Computed values

HSE06 gives the Au1 Ga1 Hf4 N2(11-20) surface (space group #187) (6.4 Å film) a work function φ of 3.31 eV. r2SCAN predicts that the (100) surface of VPtB (space group Cmcm) (9.3 Å film) has a mean NN distance of 2.053 angstrom, a height difference between the highest and lowest nuclei in the film of 7.719 angstrom and a minimum atomic pair distance r_min of 1.720 angstrom. vdW-DF3-opt2 gives neutral interstitial boron (B(i)) in Al7 Ni1 Ti4 (space group #71) (36-atom cell, from the pure elements) (remark: doubtful: it includes the strain energy of another functional's geometry) a defect formation enthalpy ΔH_f of 0.42 eV. MACE-MPA-0 (machine-learned potential) gives Al2 Co3 Mo3 (space group #155) an isotropic shear modulus μ (Hill approximation) of 53.00 GPa, a Hill-averaged Young's modulus of 146.7 GPa, an elastic modulus C11 of 289.2 GPa, an elastic modulus C12 of 195.9 GPa, an elastic modulus C13 of 161.7 GPa and an elastic modulus C33 of 278.9 GPa. r2SCAN gives the Mg1 S2 Se1 Zn2(1 0 0) surface (space group #44) (3.9 Å film) an E_vac − E_CBM of 3.08 eV. r2SCAN predicts that hafnium substituting for titanium (HfTi) (next to 2 Ge, 2 Mo, 3 Si and 4 Ti) in Ge3 Mo5 Si3 Ti5 (space group #8) (1 in 10) has an average DOS within approximately ±0.4 eV of the Fermi level of 0.526 states/eV per atom. r2SCAN gives Au1 In2 Ni1 Pd1 (space group #156) an E_form of -0.31 eV atom⁻¹. r2SCAN gives Al3 Ba1 Cu2 (space group #63) a cell parameter a of 10.90 angstrom, a unit-cell parameter b of 8.101 angstrom and a lattice parameter c of 5.179 angstrom. r²SCAN+SOC predicts that half-Heusler HfRhAs (space group #216) has a mean atomic volume of 18.4 Å³ per atom. PBEsol gives Ag1 Al1 Cu1 Ga1 Se4 (space group #6) a bulk modulus of 65 GPa. PBEsol gives tungsten substituting for titanium (WTi) (site 2 of 2) in In2 Se6 Ti3 (space group #12) (1 in 9) an average DOS within approximately ±0.4 eV of the Fermi level of 0.461 states/eV per atom. LDA predicts that neutral aluminum on the magnesium site (AlMg) (site 3 of 3) in Al1 In6 Mg5 (space group #71) (36-atom cell, from the pure elements) (remark: doubtful: it includes the strain energy of another functional's geometry) has a defect formation enthalpy ΔH_f of 0.56 eV. HSE06+D3 predicts that a freestanding sheet of Br2 Nb1 S2 (space group #12) (3 layers) has a cleavage energy of 0.20 J m⁻². DD-r²SCANH predicts that a neutral O vacancy (site 4 of 4) in CsBa2Nb3O10 (space group P4/mmm) (32-atom cell) (remark: doubtful: the moment doesn't fit the electron count, so bands are partly filled on this k-mesh) has a computed widest DOS gap near the Fermi level E_F of 2.101 eV, a computed energy gap between occupied and unoccupied states of 0.000 eV, a total magnetic moment per cell of 1 μB and a maximum local spin moment of 0.161 μB. As measured, undoped CsBa2Nb3O10 (P4/mmm) has a band gap of 3.25 eV (powder, diffuse reflectance). TASK gives titanium substituting for indium (TiIn) in Al2 Ga1 In1 O6 (space group #148) (1 in 4) a total magnetic moment per cell of 1 μB and a maximum local spin moment of 0.935 μB. sX-LDA gives the H4 K1 Mg1 Rb1(1 0 0) surface (space group #107) (10.1 Å film) an E_vac − E_CBM of 1.06 eV. HSE06 gives the Mo1 Si6 Ta1 W1(1 1 0) surface (space group #107) (4.5 Å film) a computed band gap of 0.00 eV. r²SCAN+D3(BJ) gives the neutral platinum vacancy (VPt) (next to 6 Se) in Pt2 Se3 (space group #12) (30-atom cell, Se-rich) a defect formation enthalpy ΔH_f of 2.53 eV. BLYP predicts that Mg5 Ni1 Pt6 (space group #71) has an average DOS within approximately ±0.4 eV of the Fermi level of 0.500 states/eV per atom. HSE06 predicts that germanium substituting for carbon (GeC) in C3 N6 Sc2 (space group #167) (1 in 12) has a cell parameter a of 6.022 angstrom, a lattice parameter c of 29.19 angstrom, an average distance from the impurity site to the 2 nearest atoms of 1.703 angstrom and a relative change in mean atomic volume of 1.635 %. HSE06 predicts that As1 Fe2 Ni1 (space group #139) (remark: doubtful: it includes the strain energy of another functional's geometry) has an E_form of -0.21 eV atom⁻¹. r2SCAN predicts that the (110) surface of WPt3Cu2 (space group P4/mmm) (3.9 Å film) has a work function φ of 5.10 eV. r²SCAN+rVV10 predicts that a neutral Br vacancy (site 3 of 3) in ZrIBr2 (space group Amm2) (32-atom cell, from the pure elements) has a defect formation enthalpy ΔH_f of 4.09 eV. HSE06 gives the (001) surface of BaZnSe2 (space group Pnma) (15.2 Å film) a γ_surf of 0.50 J m⁻². r2SCAN predicts that iodine substituting for sulfur (IS) (site 3 of 3) in Cd6 S5 Se1 (space group #47) (1 in 20) has an energy of substitution of 0.67 eV. rVV10 gives Br3 I3 Mg2 Mn1 (space group #1) a magnetic moment of 0.56 μB per atom. PBEsol predicts that magnesium substituting for zinc (MgZn) (site 1 of 2) in Ag6 Sn1 Zn6 (space group #12) (1 in 12) has an average DOS within approximately ±0.4 eV of the Fermi level of 0.267 states/eV per atom. HSEsol predicts that a (10-11) thin film of Ga8 Mg1 Pd6 (about 12 Å thick (on the ordered crystal's own axes), with Sn for the outermost Ga) has an average DOS within approximately ±0.2 eV of the Fermi level of 0.287 states/eV per atom. HSE06 predicts that a neutral Mo interstitial in Mo2VReTe8 (space group Imm2) (24-atom cell) (remark: doubtful: the moment doesn't fit the electron count, so bands are partly filled on this k-mesh) has a computed energy gap between occupied and unoccupied states of 0.000 eV, a total magnetic moment per cell of 1 μB and a maximum local spin moment of 1.552 μB. PBEsol predicts that the (010) surface of YNb2O6 (space group C2/m) (3.8 Å film) has a work function φ of 3.75 eV. HSE06 gives Ag2 Be1 Se4 Si1 (space group #82) a mean atomic volume of 22.4 Å³ per atom. LDA predicts that titanium substituting for tin (TiSn) in Mg1 S4 Sn1 Tl2 (space group #121) (1 in 4) (remark: doubtful: it includes the strain energy of another functional's geometry) has an energy of substitution of -2.63 eV.